CsFe2As2 in I4/mmm was studied in r2SCAN, where its calculated band gap equals 0.27 eV. Measurements on it find a band gap of 0 eV (a metal, no gap).
digallium pentatelluride in C2/m was studied in an optimally tuned hybrid (PBE-based), where its tuned share of exact exchange at short range equals 22.1 % and its spread of the Wannier function that it's tuned on equals 4.05 Å².
SrPd5 intermetallic in P6/mmm was studied in r2SCAN, from the optical spectrum, where its plasma energy of the free electrons equals 4.74 eV.
Within r2SCAN+rVV10, NaMg4P3 (sodium magnesium phosphide) in R-3m is found to have a shear modulus of 33 GPa and a Young's modulus of 80 GPa.
Within r2SCAN, AlBN2Ti4 in P6_3/mmc is found to have a formation energy of -1.26 eV per atom.
Within r2SCAN, the (11-20) surface plane of CaYCuAs2 (calcium yttrium copper arsenide) in P6_3mc is found to have a surface energy of 1.01 J/m².
SrAu2O4 (strontium gold oxide) in I4_1/a was studied in r2SCAN0, where its net magnetic moment equals 0.00 μB per atom.
HgBi2 in P-3m1 was studied in r2SCAN+rVV10, where its net magnetic moment equals 0.00 μB per atom.
Within Ziman's formula (on r2SCAN's electron-phonon coupling, with PBEsol's spin-orbit correction), MgHf3O (magnesium hafnium oxide) in Cmcm is found to have a rise of the phonon-limited resistivity with temperature at 300 K of 0.371 % per K.
Within r2SCAN, Sr3Zn2Bi4 in C2/m is found to have a volume of 31.9 Å³ per atom.
Within derived from AMSET without the carriers' screening of phonons (r2SCAN's bands fitted to HSE06's, with spin-orbit coupling), and from the phonons' Boltzmann equation (r2SCAN+rVV10), magnesium hydroxyfluoride in Pnma is found to have a peak figure of merit with holes at 900 K for the lattice scaled from 300 K of 0.052.
SrGa2Te4 (strontium gallium telluride) in Cccm was studied in r2SCAN+rVV10, where its lattice thermal conductivity along a at 300 K by the Boltzmann equation in r2SCAN equals 2.71 W/(m K), its lattice thermal conductivity along b at 300 K by the Boltzmann equation in r2SCAN equals 1.43 W/(m K), its lattice thermal conductivity along c at 300 K by the Boltzmann equation in r2SCAN equals 1.45 W/(m K), its free path beyond which half of the heat is carried at 300 K by the Boltzmann equation in r2SCAN equals 27.0 nm, its mean lattice thermal conductivity with one isotope of each element at 300 K by the Boltzmann equation in r2SCAN equals 1.89 W/(m K) and its share of the heat-carrying phonons' scattering that is by four-phonon collisions at 300 K by the Boltzmann equation in r2SCAN equals 7.8 %.
Rb3Tl7Bi4 intermetallic in C2/m was studied in r2SCAN+rVV10, where its bulk modulus equals 26 GPa.
LaCu3Ru4O12 (lanthanum copper ruthenium oxide) in Im-3 was studied in r2SCAN, where its formation energy equals -1.38 eV per atom.
CaMn4O8 (calcium manganese oxide) in P2_1/c (element: O, hole: whole) was studied in r2SCAN, with a whole hole, where its first inflection of the O K edge with a whole hole equals 529.6 eV, its first peak of the O K edge with a whole hole equals 530.4 eV, its cross-section at the first peak of the O K edge with a whole hole equals 0.905 Mb and its tallest peak of the O K edge with a whole hole equals 542.6 eV.
Ag2CdSiTe4 in I-42m was studied in Boltzmann equation in r2SCAN+rVV10, where its share of the lattice thermal conductivity that is tunnelling between modes in r2SCAN with dispersion forces at 300 K equals 13.47 %, its ratio of the best direction's lattice thermal conductivity to the worst's at 300 K by the Boltzmann equation in r2SCAN equals 1.28, its lattice thermal conductivity in its worst direction at 300 K by the Boltzmann equation in r2SCAN equals 0.63 W/(m K), its mean width of the phonons, as a share of their frequency, in r2SCAN with dispersion forces at 300 K equals 5.4 % and its mean lattice thermal conductivity at 300 K by the Boltzmann equation in r2SCAN equals 0.75 W/(m K).
Na2PdO2 (sodium palladium oxide) in Immm was studied in derived from AMSET without the carriers' screening of phonons (r2SCAN's bands fitted to HSE06's, with spin-orbit coupling), and from the phonons' Boltzmann equation (r2SCAN+rVV10), where its peak figure of merit with holes at 600 K for the lattice scaled from 300 K equals 0.0326.
Within Boltzmann equation in the hybrid HSE06, La6WO12 (lanthanum tungsten oxide) in R-3 (temperature: 300) is found to have a mean lattice thermal conductivity at 300 K by the Boltzmann equation in HSE06 of 3.15 W/(m K), a lattice thermal conductivity in its worst direction at 300 K by the Boltzmann equation in HSE06 of 2.84 W/(m K), a ratio of the best direction's lattice thermal conductivity to the worst's at 300 K by the Boltzmann equation in HSE06 of 1.32, a mean width of the phonons, as a share of their frequency, at 300 K by the Boltzmann equation in HSE06 of 3.00 % and a share of the lattice thermal conductivity that is tunnelling between modes at 300 K by the Boltzmann equation in HSE06 of 13.93 %.
Within r2SCAN, Ti2WPd in P4/mmm is found to have a bulk modulus of 183 GPa.
Ba4Bi2O (barium bismuth oxide) in I4mm was studied in AMSET without the carriers' screening of phonons (r2SCAN's bands fitted to HSE06's, with spin-orbit coupling), where its mobility of holes at 600 K by AMSET equals 47 cm²/(V s), its peak power factor with holes at 600 K by AMSET equals 4.2 μW/(cm K²), its Seebeck coefficient with 10¹⁹ holes per cm³ at 600 K by AMSET equals 235 μV/K, its peak figure of merit with holes at 600 K for an assumed lattice equals 0.22, its mobility of holes at 600 K by AMSET along the second-best axis equals 68 cm²/(V s) and its rate at which polar phonons scatter holes in the pure crystal at 600 K equals 165.0 per ps.
CaAu3Ge (calcium gold germanide) in P4/nmm was studied in r2SCAN+rVV10, where its net magnetic moment equals 0.00 μB per atom.
MgV2O5 (magnesium vanadium oxide) in Cmcm was studied in r2SCAN+U, with HSE06's ε∞, where its static dielectric constant equals 7.4.
Within linear response in r2SCAN, TmNiSi2 (thulium nickel silicide) in Cmcm is found to have an electron-phonon coupling λ of 0.39.
Within r2SCAN, the (10-2) surface plane of LiNd2OsO6 (lithium neodymium osmium oxide) in P2_1/c is found to have a surface energy of 1.16 J/m².